First-principles data

Compound	Space group	lab value	Theory	Remark	Formation energy from the elements [eV per atom]
Lu₂SbTe	Fd3̄m	-	SCAN+rVV10	doubtful: it includes the strain energy of another functional's geometry	-1.2
TiTaCo3Ir	R3m	-	r2SCAN+rVV10	-	-0.3
InGa₃Al₄N₈ (indium gallium aluminum nitride)	R3m	-	MACE-MPA-0+D3(BJ) (machine-learned potential)	-	-1.0
NiCuAl₂ intermetallic	Cmme	-	LDA	doubtful: it includes the strain energy of another functional's geometry	-0.4
HfScAl	P63/mmc	-	MACE-MPA-0 (machine-learned potential)	-	-0.2
Cs₄PtO₄ (cesium platinum oxide)	C2/m	-	TPSS	doubtful: it includes the strain energy of another functional's geometry	-1.0
ZrTiFe2Ir2Ga2	P-4m2	-	revTPSS	doubtful: it includes the strain energy of another functional's geometry	-0.6
CoNi₂Cu₅ intermetallic	C2/m	-	SCAN	doubtful: it includes the strain energy of another functional's geometry	0.1
GeBi₂Se₂Te₂	R3̄m	-	LDA	-	0.0
MgHfTe₂ (magnesium hafnium telluride)	P6₃/mmc	-	mBEEF	-	-0.7
K₂AlInSb₂ (potassium aluminum indium antimonide)	Cm	-	r2SCAN	-	-0.5
LaZnAl₂Sn intermetallic	I4mm	-	r2SCAN	-	-0.4
W₂MnPtNi₂ intermetallic	P4mm	-	PBEsol	not the ground state	0.0
PbB₂Se₄	I422	-	HSE06	-	-0.3
SnWS3Se	R3m	-	HSE06+D3(BJ)	-	-0.5
Mo₄Ag intermetallic	I4/m	-	r2SCAN+SOC	-	0.4
BaAg₂SnSe₄ (barium silver tin selenide)	P4̄2c	-	MS1	doubtful: it includes the strain energy of another functional's geometry	-0.6
Y3Ni2Hg3	P-62m	-	r2SCAN	-	-0.5
BeCu3S4	P-43m	-	N12	-	-0.3
HgMgSeTe	P3m1	-	HSE06	doubtful: it includes the strain energy of another functional's geometry	-0.7
La₂CCl₂	P3̄m1	-	RPA@r2SCAN	doubtful: it includes the strain energy of another functional's geometry	-1.6
Cs₂KMn₂F₇ (cesium potassium manganese fluoride)	I4/mmm	-	PBE+U	-	-3.0
LaCrO3	R-3c	LaCrO3 (Pnma): formation enthalpy = -1536 kJ/mol, or -3.184 eV/atom (298.15 K, from solid-state cell emf measured at 875-1175 K)	PBEsol	-	-2.9
TaWRh4Ni2	C2	-	r2SCAN	-	-0.4